DFT results

With HISS+SOC, we obtain for chalcopyrite CuGaS₂ (-3% uniaxial strain along [110]) a calculated smallest valence-to-conduction band gap at the same k-point of 2.928 eV, a total energy per atom referenced to zero strain of 5.805 meV per atom and a σ (uniaxial, tension positive) of -3.329 GPa. Experimentally, unstrained CuGaS2 (I-42d) has a band gap of 2.4 eV.

With GW (G0W0@PBE), we obtain for SrZn2P2 (P-3m1) a calculated smallest valence-to-conduction band gap at the same k-point of 1.626 eV. In the lab, it shows a smallest direct gap of 1.89 eV (powder, diffuse reflectance).

With HSE12s, we obtain for ScMgAlO4 (R3m) a calculated smallest valence-to-conduction band gap at the same k-point of 6.476 eV.

With GW (G0W0@PBEsol), we obtain for MgCN₂ (R-3m) (+2% biaxial strain in the (0001) plane, other dimensions held) a calculated smallest valence-to-conduction band gap at the same k-point of 6.405 eV.

With PBEsol0, we obtain for MgCdZnO3 (P3m1) (at 15 GPa) a calculated smallest valence-to-conduction band gap at the same k-point of 2.709 eV.

With CAM-B3LYP, we obtain for Rb₂K₂SeS (Pmn2₁) (+1% biaxial strain in the (010) plane) a calculated smallest valence-to-conduction band gap at the same k-point of 5.679 eV.

With SCAN, we obtain for ordered Ga₀.₅Al₀.₅N (P4/nmm) (at 5 GPa) a calculated smallest valence-to-conduction band gap at the same k-point of 2.995 eV.

With HISS+SOC, we obtain for Pb3MgS2Se2 (R-3m) (on the lattice of Pb3CdS2Se2) a calculated smallest valence-to-conduction band gap at the same k-point of 0.756 eV.

Calculations on Zn2ScGa3O8 (R-3m) (on the lattice of Zn2AlGa3O8) with HSE yield a calculated smallest valence-to-conduction band gap at the same k-point of 4.890 eV.

With DD-r2SCANH, we obtain for SrMg₃SnN₄ (Cm) a calculated smallest valence-to-conduction band gap at the same k-point of 2.627 eV.

With HSE, we obtain for SrLaPSe (R3m) (+1.6% biaxial strain in the (0001) plane) a calculated smallest valence-to-conduction band gap at the same k-point of 1.989 eV.

Calculations on rutile SnO₂ (P4₂/mnm) (-1.5% uniaxial strain along [110]) with r²SCAN yield a calculated smallest valence-to-conduction band gap at the same k-point of 1.820 eV. Measurements on unstrained SnO2 (P42/mnm) find a band gap of 3.47 eV (298 K).